First-principles data

According to PET-OMAD, anharmonic (SCPH), at 300 K (on a structure that the potential relaxed and DFT didn't), lead bromide (PbBr2) [P-62m] (temperature: 300) has a volume at 300 K from SCPH with a machine-learned potential of 29.59 Å^3/atom. In experiments on PbBr2 (Pnma), the volume is 30.34 Å³/atom (diffraction).